{"compound": "LaRuBe intermetallic", "space_group": "P4/nmm, No. 129", "method": "r²SCAN+rVV10", "volume [Å³ per atom]": 18}
{"compound": "lithium mercury phosphide Li4HgP2", "space_group": "R-3m, No. 166", "method": "r2SCAN meta-GGA", "volume [Å³ per atom]": 19}
{"compound": "β-Si3N4", "lab value": "volume = 10.39 Å³/atom (150 K, diffraction)", "method": "DFT (PBE)", "volume [Å³ per atom]": 11}
{"compound": "potassium copper telluride KCu3Te2", "space_group": "C2/m, No. 12", "lab value": "volume = 23.66 Å³/atom (diffraction)", "method": "r2SCAN meta-GGA", "volume [Å³ per atom]": 23}
{"compound": "orthorhombic perovskite NbKO3", "lab value": "volume = 12.94 Å³/atom (diffraction)", "method": "DFT (PBE)", "volume [Å³ per atom]": 13}
{"compound": "Ba2BiO3I", "space_group": "R3", "method": "r²SCANh", "volume [Å³ per atom]": 31}
{"compound": "LiNiSn intermetallic", "space_group": "Cmcm, No. 63", "method": "r2SCAN meta-GGA", "volume [Å³ per atom]": 16}
{"compound": "potassium niobium vanadium oxide KNbV2O8", "space_group": "P-3m1, No. 164", "method": "r²SCAN+rVV10", "volume [Å³ per atom]": 16}
{"compound": "sodium iron oxide NaFeO2", "space_group": "I-42d, No. 122", "lab value": "NaFeO2 (Pna21): volume = 13.60 Å³/atom (diffraction)", "method": "DFT (PBE)", "volume [Å³ per atom]": 14}
{"compound": "Zr2RuIn8 intermetallic", "space_group": "P4/mmm, No. 123", "method": "r2SCAN meta-GGA", "volume [Å³ per atom]": 22}
{"compound": "magnesium indium gallium oxide MgInGaO4", "space_group": "R3m, No. 160", "method": "r2SCAN meta-GGA", "volume [Å³ per atom]": 12}
{"compound": "SrNb2V2O11", "space_group": "R-3m", "method": "r2SCAN meta-GGA", "volume [Å³ per atom]": 15}
{"compound": "GdMgAu intermetallic", "space_group": "P-62m, No. 189", "lab value": "volume = 22.72 Å³/atom (diffraction)", "method": "DFT (PBE)", "volume [Å³ per atom]": 24}
{"compound": "Sc4Ni3Al5 intermetallic", "space_group": "Pm, No. 6", "method": "DFT (PBE)", "volume [Å³ per atom]": 17}
{"compound": "ZnBaOTe", "space_group": "P6_3mc, No. 186", "method": "HSE06 hybrid DFT", "volume [Å³ per atom]": 26}
{"compound": "magnesium iron fluoride MgFeF5", "space_group": "C2/c, No. 15", "method": "r²SCAN+U", "volume [Å³ per atom]": 12}
{"compound": "Ce3B2N4", "space_group": "Immm, No. 71", "lab value": "volume = 13.40 Å³/atom (diffraction)", "method": "r2SCAN meta-GGA", "volume [Å³ per atom]": 13}
{"compound": "Li5GdAg4", "space_group": "C2/m", "method": "r2SCAN meta-GGA", "volume [Å³ per atom]": 18}
{"compound": "molybdenum nitride MoN", "space_group": "R-3m, No. 166", "lab value": "MoN (P63mc): volume = 10.01 Å³/atom (diffraction)", "method": "r2SCAN meta-GGA", "volume [Å³ per atom]": 10}
{"compound": "protactinium technetium carbide PaTc3C", "space_group": "Pm-3m, No. 221", "method": "r2SCAN meta-GGA", "volume [Å³ per atom]": 15}
{"compound": "barium manganese oxide Ba5Mn2O9", "space_group": "Imm2, No. 44", "method": "r²SCAN+U", "volume [Å³ per atom]": 16}
{"compound": "MnP-type SnPd", "lab value": "volume = 18.74 Å³/atom (diffraction)", "method": "DFT (PBE)", "volume [Å³ per atom]": 20}
{"compound": "Lu3AlO", "space_group": "Pm-3m", "method": "DFT (PBE)", "volume [Å³ per atom]": 20}
{"compound": "potassium iodide KI2", "space_group": "I4/mmm, No. 139", "method": "r²SCAN+rVV10", "volume [Å³ per atom]": 44}